Calculated properties

| crystal | symmetry | system | functional | remark | result | measured |
|---|---|---|---|---|---|---|
| Cd4 Hg3 S5 Se2 | Cm, no. 8 | antimony-for-selenium substitution (next to 3 Cd and 1 Hg), 1 in 6 | HSE06 | - | substitution energy 2.5 eV | - |
| B3 Ru7 | P63mc, no. 186 | phosphorus-for-boron substitution, 16.7% P | r2SCAN | - | density of states within about 0.4 eV of the Fermi energy 0.866 states/eV per atom | - |
| Nb1 V2 W9 | Immm, no. 71 | - | PET-OMAD-S (machine-learned potential) | - | ΔH_f -0.1 eV per atom | - |
| Cu4 Sn1 Zn8 | C2/m, no. 12 | cadmium-for-zinc substitution (14-fold site), 1 in 16 | r2SCAN+SOC | - | density of states within about 0.4 eV of the Fermi energy 0.284 states/eV per atom | - |
| orthorhombic hafnium molybdate | - | - | r2SCAN | - | ρ_calc 4.227 g/cm3; ⟨d_NN⟩ 1.783 Å; lattice constant a 5.869 Å; lattice constant b 7.300 Å; unit cell dimension c 9.140 Å; mean Hf–neighbor distance (6 nearest neighbors) 2.056 Å | a = 5.852, b = 7.306, c = 9.073 Å (295 K, powder X-ray diffraction, on the paper's own axes) |
| Pt2S3Se | - | neutral S vacancy (site 1 of 3) in a sheet, 36-atom cell | HSE06 | doubtful | electron affinity 4.8 eV | - |
| Ag1 Co4 Nb1 | F-43m, no. 216 | neutral niobium antisite on the cobalt site, 24-atom cell, from the pure elements | r2SCAN+rVV10 | - | defect formation enthalpy ΔH_f 0.9 eV | - |
| SrCaNi4Sn2 | P-6m2 | Ga substituting for Sn, 1 in 8 | BEEF-vdW | doubtful: it includes the strain energy of another functional's geometry | substitution energy 0.0 eV | - |
| La4 Se5 Y1 | I4/m, no. 87 | (001)-oriented surface, 11.9 Å film | LDA | - | workfunction 2.8 eV | - |
| Au4 La1 Mg1 Zn2 | R-3m, no. 166 | manganese-for-magnesium substitution, 1 in 4 | AM05 | doubtful: it includes the strain energy of another functional's geometry | substitution energy 1.3 eV | - |
| TaSnS2Se2 | P-3m1 | neutral Sn-on-Ta antisite, 24-atom cell | optB88-vdW | - | density of states within about 0.4 eV of the Fermi energy 0.261 states/eV per atom | - |
| La2Ni2Sn | P4/mbm | (100) surface, 11.2 Å film | HSE06 | - | density of states within about 0.2 eV of the Fermi energy 0.443 states/eV per atom | - |